DFT results

| compound | space group | case | theory | remark | result | measured |
|---|---|---|---|---|---|---|
| tetragonal platinum monosulfide | - | biaxial ε$_{∥}$ = +3%, (100) plane | GFN1-xTB (tight binding) | - | energy relative to the unstrained cell 12.83 meV/atom; mean in-plane stress, positive in tension 3.551 GPa | - |
| ordered Co$_{2}$Sb$_{0.75}$As$_{0.25}$ | P4mm, No. 99 | spin polarisation off | DFT (PBEsol) | - | calculated band gap 0.0 eV | - |
| AlScYN$_{3}$ | P2$_{1}$, No. 4 | - | SevenNet-l3i5 (machine-learned potential) | - | lowest optical phonon at the zone centre (negative if imaginary) 148.1 cm⁻¹ | - |
| ZnEu$_{2}$Ge$_{2}$O$_{7}$ | P$\bar{4}$2$_{1}$m, No. 113 | - | PBE+U | - | largest spin moment on one atom 6.740 μB | - |
| ordered Cd$_{0.5}$Zn$_{0.5}$O | R3m, No. 160 | (11$\bar{2}$0) plane strained biaxially by +1%, remaining dimensions unchanged | DFT (PBE) | without LO-TO splitting | highest zone-center phonon frequency 498 cm⁻¹ | - |
| ordered Ba$_{0.5}$Sr$_{0.5}$Mg$_{2}$Bi$_{2}$ | P$\bar{3}$m1, No. 164 | [1$\bar{1}$00] axis strained uniaxially by +2.4% | DFT (PBE) | - | lattice constant a 4.967 Å; lattice constant c 16.27 Å; density 5.614 g/cm³; mean distance to the nearest neighbour 3.091 Å; shortest distance from Ba to its first shell of neighbours 3.593 Å; longest distance from Ba to its first shell of neighbours 3.618 Å | - |
| ferrous fluoride (FeF$_{2}$) | P4$_{2}$/mnm, No. 136 | - | SevenNet-l3i5 (machine-learned potential) | - | shear modulus (Hill average) 24.48 GPa; Young's modulus (Hill average) 68.04 GPa; Poisson's ratio (Hill average) 0.390; longitudinal speed of sound in a polycrystal 5.778 km/s; transverse speed of sound in a polycrystal 2.455 km/s; elastic Debye temperature 353.3 K | Debye temperature 298 K |
| MoNbAs$_{2}$ | P$\bar{6}$m2, No. 187 | - | DFT (PBE) | - | density of states within about 0.2 eV of the Fermi level 0.705 states/eV per atom | - |
| ordered In$_{0.5}$Al$_{0.5}$MnSn | P4mm, No. 99 | spin polarisation off | r2SCAN meta-GGA | doubtful: it includes the strain energy of another functional's geometry | energy relative to the ferromagnetic start 1018 meV per Mn atom | - |
| 6H-silicon carbide | - | (11$\bar{2}$0) plane strained biaxially by +2.4%, remaining dimensions unchanged | GFN1-xTB (tight binding) | - | energy relative to the unstrained cell 19.70 meV/atom; mean in-plane stress, positive in tension 11.08 GPa | - |
| SnCu$_{2}$Pd | P$\bar{6}$m2, No. 187 | - | r2SCAN meta-GGA | - | formation energy 0.1 eV per atom | - |
| Co$_{2}$Hf | Fd$\bar{3}$m, No. 227 | at 3 GPa | PET-OMAD-S (machine-learned potential) | - | volume 13 Å³ per atom | Co2Hf (Fd-3m) at ambient pressure: volume 13.68 Å³/atom (diffraction) |
| Mg3S2Te | P3m1 | - | HSE06 hybrid DFT | - | calculated band gap 2.1 eV | - |
| HfAl$_{2}$PbO$_{6}$ | I$\bar{4}$2m, No. 121 | - | DFT (PBE) | - | calculated band gap 2.4 eV | - |
| ZrPI | P3m1, No. 156 | - | vdW-DF2 | - | shear modulus (Hill average) 14.28 GPa; Young's modulus (Hill average) 36.17 GPa; elastic constant C11 81.17 GPa; elastic constant C12 21.78 GPa; elastic constant C13 7.44 GPa | - |
| SnAgLa$_{3}$S$_{7}$ | P6$_{3}$, No. 173 | - | r2SCAN meta-GGA | - | calculated band gap 2.4 eV | - |
| ordered W$_{0.5}$Mo$_{0.5}$Te$_{2}$ | - | two-dimensional (2D) nanosheet, biaxial in-plane strain ε = -1.2% | DFT (PBE) | - | energy relative to the unstrained cell 3.883 meV/atom; mean in-plane stress, positive in tension -1.287 N/m | - |
| CdPbO3 | R32 | - | SevenNet-l3i5 (machine-learned potential) | - | elastic constant C44 35.96 GPa; Poisson's ratio (Hill average) 0.354; longitudinal speed of sound in a polycrystal 4.401 km/s; transverse speed of sound in a polycrystal 2.091 km/s; elastic Debye temperature 286.4 K | - |
| CoNiSi4 | R-3m | +0.5% biaxial strain in the (10-10) plane | GFN1-xTB (tight binding) | - | energy relative to the unstrained cell 0.372 meV/atom; mean in-plane stress, positive in tension 0.745 GPa | - |
| Ag$_{3}$Fe$_{3}$Sb$_{2}$ | P4mm, No. 99 | - | DFT (PBE) | - | calculated band gap 0.0 eV | - |
| Zr2PtNiSi2 | P21/m | - | MACE-MPA-0 (machine-learned potential) | without LO-TO splitting | highest zone-center phonon frequency 352 cm⁻¹ | - |
| Mg3GaAlO6 | R3m | - | DFT-LDA | - | calculated band gap 3.1 eV | - |
| ordered Sc$_{0.625}$Al$_{0.375}$N | R$\bar{3}$m, No. 166 | at 8 GPa | PBE0 | - | calculated smallest direct gap 3.382 eV | - |
| boron subphosphide (B$_{6}$P) | R$\bar{3}$m, No. 166 | biaxial ε$_{∥}$ = +1%, (10$\bar{1}$0) plane | DFT (PBEsol) | - | energy relative to the unstrained cell 2.575 meV/atom; mean in-plane stress, positive in tension 4.719 GPa | - |
| Bi$_{2}$LaBa$_{3}$ | Immm, No. 71 | - | MACE-MPA-0 (machine-learned potential) | - | volume 42 Å³ per atom | - |
| AuCu2Sn | P-6m2 | - | DFT (PBEsol) | - | volume 17 Å³ per atom | - |
| NbCu$_{3}$Te$_{2}$S$_{2}$ | Cmm2, No. 35 | - | DFT (PBEsol) | - | volume 23 Å³ per atom | - |
| ordered W$_{0.5}$Mo$_{0.5}$Se$_{2}$ | - | two-dimensional (2D) nanosheet, +0.75% uniaxial strain along the shortest lattice vector | DFT (PBEsol) | - | lattice constant a 3.293 Å; lattice constant b 5.656 Å; mean distance to the nearest neighbour 2.517 Å; height between the outermost atoms 3.328 Å; shortest distance from W to its first shell of neighbours 2.515 Å; longest distance from W to its first shell of neighbours 2.525 Å | - |
| MoTiSTe$_{3}$ | P3m1, No. 156 | - | GW (G0W0@PBE) | doubtful: the step to a band edge, which was taken from another method's bands, may not hold here | calculated smallest direct gap 0.815 eV | - |
| MoTiN | I$\bar{4}$m2, No. 119 | uniaxially strained by +2% along [001], zero transverse strain | RPBE | - | density of states within about 0.2 eV of the Fermi level 0.625 states/eV per atom | - |
| Ni$_{2}$PtCo | Pmmm, No. 47 | - | DFT (PBEsol) | - | volume 12 Å³ per atom | - |
| alpha-cristobalite silicon dioxide | - | - | MACE-MPA-0 (machine-learned potential) | - | formation energy -3.0 eV per atom | formation enthalpy -909.5 kJ/mol (α-cristobalite, 298 K) |